First-principles data

## orthorhombic BaPb2AuO6 (Cmmm, no. 65), wavelength: 633, thickness: 200
PBEsol, from the optical spectrum results
Drude plasma frequency: 2.15 eV

## hexagonal palladium silicide, wavelength: 633, thickness: 10
r²SCAN, from the optical spectrum results
Drude plasma frequency: 4.51 eV
observed: plasma energy = 2.8 eV (Drude fit to optical constants)

## tetragonal HfGeSe (P4/nmm, no. 129)
r²SCAN+rVV10, from the optical spectrum results
Drude plasma frequency: 2.76 eV

## YRh3Si2 (Imma)
r²SCAN+rVV10, from the optical spectrum results
Drude plasma frequency: 2.76 eV

## cubic Ba2TaNbO6 (Fm-3m, no. 225)
r²SCAN, from the optical spectrum results
Drude plasma frequency: 4.26 eV

## orthorhombic ThTe2Se (Cmcm, no. 63)
r²SCAN+rVV10, from the optical spectrum results
Drude plasma frequency: 5.28 eV

## orthorhombic Zn2F5 (Immm, no. 71)
r²SCAN+rVV10, from the optical spectrum results
Drude plasma frequency: 2.57 eV

## AgInSn (Fmmm)
r²SCAN, from the optical spectrum results
Drude plasma frequency: 7.27 eV

## tetragonal Li2MgPt2Al3 (P-4m2, no. 115)
r²SCAN, from the optical spectrum results
Drude plasma frequency: 6.76 eV

## cubic LiMgAuIn (F-43m, no. 216)
r²SCAN, from the optical spectrum results
Drude plasma frequency: 7.23 eV

## MgIrCuSn (F-43m)
r²SCAN+rVV10, from the optical spectrum results
Drude plasma frequency: 6.84 eV

## hexagonal Sr2GeSiC6 (P-6m2, no. 187)
r²SCAN, from the optical spectrum results
Drude plasma frequency: 4.85 eV